Simulation summary

PBEsol run on GeSc2Te4 (space group I-4m2) finished: volume = 28.0 Å3/atom
HSE06@PBE run on BiSbS3 (space group C2/m) finished: calculated E_g = 1.06 eV
MACE-MPA-0 (machine-learned potential) run on LaPd5 (space group P6/mmm) finished: volume = 19.1 Å3/atom [experiment: volume 17.97 Å³/atom (diffraction)]
PBEsol run on ordered W0.5Mo0.5O3, two-dimensional crystal, biaxially strained in plane by +0.8% finished: calculated E_g = 0.00 eV
PBE0 run on ordered LaTa0.5Nb0.5O4 (space group P2), uniaxial strain ε = +1% along [001] finished: calculated E_g = 5.83 eV
SevenNet-0 (machine-learned potential) run on ordered ZnS0.5Se0.5 (space group R3m) finished: volume = 21.9 Å3/atom
PBE run on tetragonal CsO2, under 1 GPa pressure finished: volumetric change = -4.839 %
optB88-vdW run on Na3As-type Na3Sb finished: calculated minimum direct band gap = 0.516 eV [experiment: band gap 1.1 eV (hexagonal, Na3As type, n-type)]
r2SCAN+rVV10 run on wurtzite MgTe, under uniaxial strain of +3% in the [1-100] direction, other dimensions fixed finished: electron band mass = 0.19 m0
PBEsol run on RuZrSr2O6 (space group C2/m), uniaxial strain ε = +0.75% along [100] finished: unit-cell parameter a = 9.843 angstrom, b-axis lattice constant = 5.634 angstrom, lattice parameter c = 5.702 angstrom, ρ = 5.999 g/cm³, ⟨d_NN⟩ = 2.097 angstrom, shortest bond length from Ru to its first coordination sphere = 1.974 angstrom
PBE+D3(BJ) run on 1T-HfS2 finished: frequency of the lowest Γ-point optical mode (negative values denote imaginary frequencies) = 151.3 1/cm
rev-vdW-DF2 run on NbFeTe4 (space group Pm) finished: shortest bond length from Fe to its first coordination sphere = 2.469 angstrom, distance from Fe to its farthest first-shell neighbor = 3.066 angstrom
PBE+D3(BJ) run on KPb2PCl2 (space group P-6m2) finished: volume = 28.8 Å3/atom
PBE run on WN2 (space group P-6m2), uniaxial strain ε = +1% along [1-100] finished: elastic strain energy = 1.432 meV per atom, uniaxial stress σ (positive in tension) = 4.919 GPa
LDA run on Bi3AsO7 (space group P-1), +1% (001) biaxial strain finished: electron band mass = 0.86 m0
MACE-MPA-0 (machine-learned potential) run on NiCoRu (space group I4mm) finished: c44 = 148.6 GPa, isotropic Poisson ratio (VRH) = 0.274, longitudinal sound velocity v_l (polycrystalline) = 6.209 km s⁻¹, aggregate shear-wave velocity V_S = 3.464 km s⁻¹, θ_D^el = 501.3 K